First-principles data

| Compound | Space group | Case | Method | Remark | Formation energy [eV/atom] | measured |
|---|---|---|---|---|---|---|
| Sc₂Hf₃N₄ | P-3m1 | - | HSE06 | - | -1.79 | - |
| Sn₃SSe₅ | Cm | - | r²SCAN+D3(BJ) | - | -0.46 | - |
| Ba2PbS3 | P-3m1 | P3m1 order with 17% unlike pairs | PBEsol | - | -1.60 | - |
| HfWZr₂Si₄ | Pmm2 | - | LDA | doubtful: it includes the strain energy of another functional's geometry | -0.42 | - |
| MoTlOCl₄ | C2 | - | r²SCAN+rVV10 | - | -1.43 | - |
| TiNi5 | Cmmm | - | r²SCAN+rVV10 | - | -0.26 | - |
| Cd₂Ge₃ | C2/m | - | r2SCAN | - | 0.31 | - |
| PdSbSe | P213 | - | PBEsol | - | -0.45 | - |
| UCr4C4 | I4/m | - | SevenNet-l3i5 (machine-learned potential) | - | -0.27 | - |
| HT-TiPtGe | Pnma | - | PET-OMat-S (machine-learned potential) | - | -0.78 | - |
| lead orthogermanate | I4/mmm | - | MACE-MPA-0 (machine-learned potential) | - | -1.41 | - |
| TaWAl6 | C2/m | - | PBEsol | - | -0.21 | - |
| MgCdSeTe | R3m | - | r2SCAN | - | -0.95 | - |
| Au₄In₃Sn₃Sb₂ | R3m | - | PBEsol+D3(BJ) | doubtful: it includes the strain energy of another functional's geometry | -0.11 | - |
| Ru₃In₂B₂ | Cmmm | - | r2SCAN | - | -0.08 | - |
| MoSn3S2Se6 | P3m1 | - | HSE06 | doubtful: it includes the strain energy of another functional's geometry | -0.32 | - |
| YInCO | P6₃mc | - | SevenNet-l3i5 (machine-learned potential) | - | -1.16 | - |
| TaNb₂Mo₈ | C2/m | - | SevenNet-l3i5 (machine-learned potential) | - | -0.13 | - |
| Ti₃MoZn₂ | Cmmm | - | LDA | doubtful: it includes the strain energy of another functional's geometry | -0.21 | - |
| ZrPd | P4/nmm | - | r2SCAN | - | -0.62 | ZrPd (Cm): formation enthalpy = -122.6 kJ/mol, or -0.6353 eV/atom (high-temperature mixing calorimetry at 1400 K) |
| MoPt₂ | P6/mmm | - | RPA@PBEsol | doubtful: it includes the strain energy of another functional's geometry | -0.23 | - |
| UIrGe₂ | Immm | - | PET-OMat-S (machine-learned potential) | - | -0.45 | - |
| CsK₂Cl₃ | P-3m1 | - | HSE06 | - | -2.06 | - |
| BaGeF | R-3m | - | r²SCAN+D3(BJ) | doubtful: it includes the strain energy of another functional's geometry | -2.35 | - |
| CuRuAl₂ | P4/mmm | - | r2SCAN | - | -0.51 | - |
| AgAlS2 | R3m | - | PBEsol | - | -0.72 | - |
| CaAu₅Si₂ | Immm | - | r²SCAN+SOC | doubtful: it includes the strain energy of another functional's geometry | -0.34 | - |
| RbSnTe₂ | I4/mcm | - | MS1 | doubtful: it includes the strain energy of another functional's geometry | -0.58 | - |
| VSn₂ | P6₄22 | - | PBEsol | - | 0.05 | - |
| NbRu2Co | Pmm2 | - | r²SCAN+rVV10 | - | -0.09 | - |
| NbWRu2Rh2 | Imm2 | - | PBEsol | - | 0.11 | - |
| NbCrW | P-4m2 | - | r2SCAN | - | 0.16 | - |